DFT results

1. ordered In0.75Ga0.25N (space group P-43m): PBE0 computed lowest direct band-gap energy E_dir 1.686 eV
2. Fe2PtPdNi8 (space group P2/m): DFT-PBE E_form -0.06 eV atom⁻¹
3. PtS2 (space group P63/mmc): PBE+D3(BJ) cell volume per atom 17.6 A^3/atom [observed: PtS2 (P-3m1): volume = 18.26 Å³/atom (diffraction)]
4. wurtzite CdO (space group P63mc), biaxially strained by -1% in the (0001) plane: DFT-PBEsol (0001) out-of-plane strain 1.636 %
5. ordered TiNiGe0.25Si0.75 (space group Pm), under 4 GPa: DFT-PBEsol density of states within about 0.4 eV of the Fermi energy 0.517 states/eV per atom
6. AgZn (space group P4/mmm), initial structure: P4/mmm: MACE-MPA-0 (machine-learned potential) (remark: doubtful) polycrystalline longitudinal elastic wave velocity v_l 3.568 km s⁻¹, transverse sound velocity v_t of the polycrystalline aggregate 1.491 km s⁻¹, Debye temperature Θ_D from the average sound velocity 198.9 K [observed: AgZn (Pm-3m): Debye temperature = 217.1 K (polycrystal, calorimetric, adiabatic calorimetry)]
7. ordered Ge0.5Si4.5C2 (space group Cm), biaxially strained by +1% in the (100) plane: GFN1-xTB (tight binding) density of states within about 0.4 eV of the Fermi energy 0.083 states/eV per atom, E_strained − E_unstrained 2.409 meV atom⁻¹, average in-plane stress (tensile positive) 2.543 GPa
8. TiMoN2 (space group P-6m2): PET-MAD-S 1.6 (machine-learned potential) bulk elastic modulus 290 GPa
9. SrHgPBr (space group Pmm2): HSEsol computed lowest direct band-gap energy E_dir 1.612 eV
10. YCd (space group Pm-3m), in the unit cell of TmCd: DFT (LDA) density of states within about 0.2 eV of the Fermi energy 1.222 states/eV per atom, mean Fermi velocity ⟨v_F⟩ 2.753 10⁵ m/s
11. MgGaAlSe4 (space group I-4), under 2 GPa: DFT-r2SCAN static dielectric constant 8.0
12. ordered Hf0.5Zr0.5N (space group Pmmn), biaxially strained by +2% in the (001) plane: DFT-PBE (remark: doubtful) density of states within about 0.2 eV of the Fermi energy 0.292 states/eV per atom